Simulation summary

| Compound | Space group | Functional | r2SCAN Reuss-averaged bulk modulus at 300 K [GPa] | lab value |
|---|---|---|---|---|
| orthorhombic perovskite CsPbCl3 | - | r2SCAN+rVV10, Reuss's bound at 300 K | 22.2 | bulk modulus 19 GPa (orthorhombic perovskite, 300 K, high-pressure synchrotron powder XRD) |
| HgPtCl6 | No. 148 | r2SCAN+rVV10, Reuss's bound at 300 K | 35 | - |